First-principles data

HfTiN [Pmn21], (100) surface, 7.9 Å film by GGA-PBE → surface formation energy 2.40 J m⁻²
zinc-blende ZnS [F-43m], (110) surface, 7.6 Å film by HSE06@PBE → CBM depth below vacuum 3.20 eV [measured: electron affinity 3.8 eV ((110) face, photoemission ionisation energy minus band gap)]
SnSiGe2 [R3m], (11-20) surface, 8.3 Å film, hydrogen-capped by rev-vdW-DF2 → CBM depth below vacuum 3.85 eV
ZrGe2 [Cmcm], (010) surface, 14.9 Å film by GGA-PBEsol → mean nearest-neighbor separation 2.697 Å, film thickness t from the outermost nuclear positions 12.89 Å, minimum nearest-neighbour distance 2.612 Å
AlIn3P2As2 [P1] by r²SCAN → effective mass of electrons 0.08 m_e
ordered Ge₀.₅Si₀.₅O₂(010) [Cmmm], 12.4 Å thick by r²SCAN → ionization energy 8.17 eV
RuIr(112̄0) [P6̄m2], 8.1 Å thick by GGA-PBEsol → electronic DOS in a window of about ±0.2 eV centered on the Fermi energy 1.529 states/eV per atom
HfZr₂N₃ [I4/mmm], neutral vacancy on the nitrogen sublattice (VN) (next to 1 Hf and 5 Zr), vs. pure elements, 30 atoms/cell by rev-vdW-DF2 (remark: doubtful: it includes the strain energy of another functional's geometry) → defect formation energy 3.77 eV